According to DFT-LDA, BiSbO$_4$ (P$\bar{4}$m2, tetragonal) has a volume of 12.3 Å3/atom. Experiment gives BiSbO4 (C2/c) a volume of 12.86 Å³/atom (293 K, diffraction).
According to GGA-PBE, CuAl (Pm-3m) has an electronic DOS in a window of about ±0.2 eV centered on the Fermi energy of 0.345 states/eV per atom and a mean magnitude of the group velocity on the Fermi surface of 8.955 10⁵ m/s.
At the HSE06@PBE level, SnPtS$_4$ (P2/m, monoclinic) ((001) in-plane biaxial strain of +2%) (remark: doubtful: the step to a band edge, which was taken from another method's bands, may not hold here) shows a calculated band gap E$_g$ of 1.42 eV.
At the GGA-PBEsol level, SnGeSi$_4$O$_{12}$ (C2, monoclinic) (at 4 GPa) shows a calculated min. direct gap of 3.886 eV.
According to r²SCAN, AuSbS2 (R3m) has a formation energy from the elements of 0.03 eV/atom.
At the PBE+D3(BJ) level, CuAlF4 (Cmmm) (at 1 GPa) shows a volume of 11.9 Å3/atom.
At the GGA-PBE level, a 2D sheet of ordered NbS$_{1.5}$Se$_{0.5}$ (remark: doubtful) shows a work function Φ of 5.96 eV.
At the GGA-PBEsol level, HfTiNbN3 (Imm2) (+3% shear strain between [010] and [100]) shows an electronic DOS in a window of about ±0.2 eV centered on the Fermi energy of 0.364 states/eV per atom, a strain energy of 3.893 meV atom⁻¹ and a shear stress τ of 3.956 GPa.